First-principles data

RbBeAs [C2/m] by r²SCAN with spin–orbit coupling -> spin splitting ΔEVB 0.00 meV, spin-splitting coefficient αVB 0.00 eV Å, conduction-band spin splitting 0.00 meV, spin-splitting parameter α of the conduction band 0.00 eV Å
CuTcCl6 [C2/m] by DFT-HSE06 -> calculated VBM–CBM gap 1.81 eV
(C6H6O2)(C10H2N4) [P-1] by r²SCAN+rVV10 -> splitting of the top two valence bands 1.38 eV
MgMoRu2 [P4/mmm] by DFT-r2SCAN -> average QTAIM atomic volume of Mg 5.1 Å³, average QTAIM atomic volume of Mo 13.2 Å³, average QTAIM atomic volume of Ru 20.4 Å³
KBe2(BO3)F2 [R32] by DFT-HSE06 -> calculated smallest valence-to-conduction band separation at the same k-point 8.13 eV, calculated Eg (with SOC) 8.12 eV [lab value: optical gap 8.43 eV (UV absorption edge)]
Ni2Pt3Ga3 [P63/mcm] by DFT-r2SCAN -> nearest-neighbour Ni–Ni distance 2.48 Å, shortest Ni–Ga distance 2.50 Å, shortest Pt–Ga distance 2.51 Å
Ti3NbAl3 [P63/m] by DFT-r2SCAN -> magnitude of the Nb quadrupole coupling constant 41.7 MHz, maximum niobium nuclear quadrupole resonance (NQR) frequency 6.95 MHz, electric field gradient Vzz at Al 1.15 ×10²¹ V/m², asymmetry parameter of the electric field gradient at Al 0.57, magnitude of the Al quadrupole coupling constant 4.07 MHz, maximum aluminum nuclear quadrupole resonance (NQR) frequency 1.16 MHz
Sc4Pt3Sn [R-3m] by DFT-r2SCAN -> average QTAIM atomic volume of Sc 10.7 Å³, average QTAIM atomic volume of Pt 27.6 Å³, average QTAIM atomic volume of Sn 24.9 Å³
Pd14AgTe [Amm2] by DFT-r2SCAN -> number of electrons in occupied 4d states per Pd atom 9.3, band center ε_4d − EF of occupied Pd states -2.41 eV, number of electrons in occupied 4d states per Ag atom 9.8, band center ε_4d − EF of occupied Ag states -4.56 eV, number of electrons in occupied 5s states per Te atom 1.7, band center ε_5s − EF of occupied Te states -12.67 eV
La2InSn5 [Pbam] by DFT-r2SCAN -> average interband contribution to Im(ε) in the 800–2500 nm range 61
SrMg14VO16 [Pmmm] by r²SCAN+U -> V/N 10.0 Å³ per atom
SrPt3Ge [P4/nmm] by DFT-r2SCAN -> calculated VBM–CBM gap 0.00 eV